First-principles data

RbAuBr2 [I-42m] was studied in DFT-HSE06, where its calculated electronic band gap equals 3.2 eV. monoclinic Hg2CdS3 [C2] was studied in DD-RSH-CAM with spin-orbit coupling, where its calculated electronic band gap equals 2.6 eV. Within DFT-r2SCAN, tetragonal NaPtAs [P4/nmm] is found to have a calculated electronic band gap of 0.0 eV. Rb2K2ZnP2 [R-3m] was studied in LAK, where its calculated electronic band gap equals 1.2 eV. Within G0W0 with spin-orbit coupling, tetragonal Sr2GeP4 [I-42d] is found to have a calculated electronic band gap of 1.5 eV. hexagonal Ti3Re4Si2 [P-6] was studied in DFT-r2SCAN, where its calculated electronic band gap equals 0.0 eV. ScMnFe [Imma] was studied in DFT-r2SCAN, where its calculated electronic band gap equals 0.0 eV. Within DFT-HSE06, CsCdI3 [Pnma] is found to have a calculated electronic band gap of 1.6 eV. Within DFT-HSE06, Y3SbSe6 [P21/m] is found to have a calculated electronic band gap of 1.9 eV. orthorhombic Sr2Ni2O3F2 [Fmmm] was studied in DFT-HSE06, where its calculated electronic band gap equals 1.6 eV. orthorhombic Tl2Te3 [Immm] was studied in DFT-HSE06, where its calculated electronic band gap equals 0.1 eV. Experimentally, Tl2Te3 (C2/c) has a band gap of 0.7 eV (single crystal, conductivity and Hall effect). monoclinic P4O7 [Cc] was studied in r2SCAN+D4, where its calculated electronic band gap equals 4.4 eV. tetragonal Fe4Se3Br2 [P4] was studied in r2SCAN+rVV10, where its calculated electronic band gap equals 0.3 eV. Within r2SCAN+U, VOBr2 [Imm2] is found to have a calculated electronic band gap of 1.7 eV. Cs2CN2 [P-3m1] (no spin) was studied in DFT-r2SCAN, where its calculated electronic band gap equals 2.1 eV. Within DFT-HSE06, Ac2MgS4 [Pnma] is found to have a calculated electronic band gap of 3.9 eV.